DFT results

Li8Ag24Po5 (P-3, #147) / DFT (r2SCAN) / net magnetization 0.0 μB/atom
CaCu2O4 (Fmmm) / DFT (r2SCAN) / net magnetization 0.0 μB/atom
HgCdTeS (R3m) / r2SCAN+rVV10 / net magnetization 0.0 μB/atom
Ni5Pt3 (R-3m, #166) / DFT (r2SCAN) / net magnetization 0.6 μB/atom
Li6InN3 (Pnma) / DFT (r2SCAN) / net magnetization 0.0 μB/atom
Mg6Sb2Te3 (I-4m2, #119) / r2SCAN+rVV10 / net magnetization 0.0 μB/atom
NiPt (P6_3/mmc, #194) / DFT (r2SCAN) / net magnetization 0.6 μB/atom [experiment: Ni0.5Pt0.5 (alloy, Fm-3m): saturation moment per atom = 0.22 μB (average moment per atom)]
ordered K2Se0.5S0.5 (P4/mmm, #123) / hybrid DFT (HSE06) / net magnetization 0.0 μB/atom
Mg21Al2O24 (C2/m) / DFT (r2SCAN) / net magnetization 0.0 μB/atom
Rh2TiGa (P4/mmm, #123) / DFT-PBEsol / net magnetization 0.0 μB/atom
Be7Si11C4N14 (Pmc2_1, #26) / hybrid DFT (HSE06) / net magnetization 0.0 μB/atom
Ti4O3N (Pm-3m) / DFT (r2SCAN) / net magnetization 0.0 μB/atom
Sc2Mg7Sn (P4/mmm, #123) / BEEF-vdW / net magnetization 0.0 μB/atom
Sr3CaHfO6 (R-3c, #167) / DFT (r2SCAN) / net magnetization 0.0 μB/atom
Sc6Al4N3 (Cmcm) / DFT (r2SCAN) / net magnetization 0.0 μB/atom
MgHfO3 (R3c, #161) / PBE0 / net magnetization 0.0 μB/atom
LaTc4Ge2 (Cmmm) / DFT (r2SCAN) / net magnetization 0.0 μB/atom
SrAl3Si (P4/nmm, #129) / DFT (r2SCAN) / net magnetization 0.0 μB/atom
MgHg2Te3 (Cc, #9) / r2SCAN+rVV10 / net magnetization 0.0 μB/atom
Ag3Po2 (P-421m) / DFT (r2SCAN) / net magnetization 0.0 μB/atom
Zr5CN4 (R-3m) / DFT (r2SCAN) / net magnetization 0.0 μB/atom
La5SiTe4 (I4/m) / r2SCAN+rVV10 / net magnetization 0.0 μB/atom
Cu2MgSiSe4 (I-42m) / DFT-PBEsol / net magnetization 0.0 μB/atom
Be31GeTe32 (P-43m, #215) / DFT (r2SCAN) / net magnetization 0.0 μB/atom